We ran MACE-MPA-0+D3(BJ) (machine-learned potential) on MgGeO₃ (magnesium metagermanate) in R3̄c, #167 and found that its B_0 is 114 GPa. As measured, MgGeO3 (ilmenite, R-3) has a bulk modulus of 195 GPa.
We ran GW (G0W0@PBE) on zinc-blende ZnS (pressurized to 4.5 GPa) and found that its calculated lowest direct bandgap is 3.611 eV. Experiment gives ZnS (β, F-43m) at ambient pressure a band gap of 3.6 eV (0 K).
When Mg2TiSnO6 in R3 is calculated with LDA+U, the average volume per atom is 11 Å³/atom.
When GaF₃ (gallium trifluoride) in R3̄c, #167 is calculated with DFT (PBE) (remark: doubtful), the directionally averaged hole effective mass (harmonic mean) is 5.139 m_0.
When gamma-MoC in P-6m2 (at 5 GPa) is calculated with PET-OMAD-S (machine-learned potential), the elastic stiffness coefficient c44 is 221.5 GPa, the Poisson's ratio from the Hill-averaged bulk and shear moduli is 0.236, the v_L (polycrystal) is 8.453 km s⁻¹, the isotropic aggregate V_S is 4.971 km s⁻¹ and the Θ_D (elastic) is 761.2 K. In the lab, MoC (hexagonal) at ambient pressure shows a Poisson's ratio of 0.204. In the lab, MoC (phase not stated) at ambient pressure shows a Debye temperature of 620 K.
When Be (beryllium) in P6₃/mmc, #194 (under uniaxial strain of +2.4% in the [0001] direction) is calculated with MACE-MPA-0 (machine-learned potential), the average volume per atom is 8 Å³/atom. When unstrained Be (P63/mmc) is measured, the volume is 8.11 Å³/atom (diffraction).
When Ga₂AlAs₃ in P3m1, #156 is calculated with DFT (PBEsol) (remark: without LO-TO splitting), the highest phonon wavenumber at q = 0 (without LO–TO splitting) is 364 cm-1.
We ran DFT (r2SCAN) on B2 RhY in Pm3̄m, #221 and found that its average volume per atom is 20 Å³/atom. Experimentally, it has a volume of 19.77 Å³/atom (diffraction).
When cubic boron nitride (pressurized to 4 GPa) is calculated with HSE06@PBE, the calculated lowest direct bandgap is 10.67 eV. Experimentally, BN (hexagonal (h-BN), P63/mmc) has a smallest direct gap of 6.45 eV (film, doped, 300 K, photocurrent excitation spectroscopy).
When InAl2P3 in P3m1 is calculated with PW91, the calculated lowest direct bandgap is 1.792 eV.
When Hf₂ZrC₃ in P3̄m1, #164 is calculated with DFT (LDA), the density of electronic states g(E) within roughly 0.2 eV on either side of the Fermi level is 0.144 states/eV per atom.
When bcc vanadium ((001) plane strained biaxially by +1%) is calculated with DFT (r2SCAN), the density of electronic states g(E) within roughly 0.2 eV on either side of the Fermi level is 1.684 states/eV per atom, the ⟨v_F⟩ is 4.069 10⁵ m/s, the orientationally averaged unscreened plasma frequency is 8.102 eV, the ħω_p,ab is 8.039 eV, the c-axis unscreened plasma energy is 8.227 eV and the orientation-averaged ρλ product is 3.580 10⁻¹⁶ Ω m². In the lab, unstrained V (Im-3m) shows a plasma energy of 4.92 eV (from infrared Drude fit, optical) and a plasma energy of 5.16 eV (Drude fit by eye to infrared optical constants).
When InAlN2 in P3m1 (+1.6% biaxial strain in the (0001) plane, other dimensions held) is calculated with HSE06@PBE, the calculated lowest direct bandgap is 1.976 eV. Measurements on Al0.5In0.5N (alloy, wurtzite, P63mc) find an optical gap of 2.56 eV (film, sputtered on sapphire, degenerate n-type 10^20-10^21 cm-3, Burstein-Moss shifted).
We ran PBE+D3 on berndtite (tin(IV) sulfide) in P3̄m1, #164 (-1.5% (0001) biaxial strain, out-of-plane dimension fixed) and found that its directionally averaged hole effective mass (harmonic mean) is 0.581 m_0, its energy difference ΔE with respect to the unstrained lattice is 5.289 meV per atom and its average of the two in-plane principal stresses (tension taken as positive) is -2.489 GPa.
We ran PET-OMAD-S (machine-learned potential) on wurtzite InP in P63mc and found that its B_0 is 64 GPa. In the lab, InP (cubic, F-43m) shows a bulk modulus of 71 GPa.
When Cu₃AlRh₂O₆ in C2/m, #12 is calculated with PET-OMAD-S (machine-learned potential), the B_0 is 177 GPa.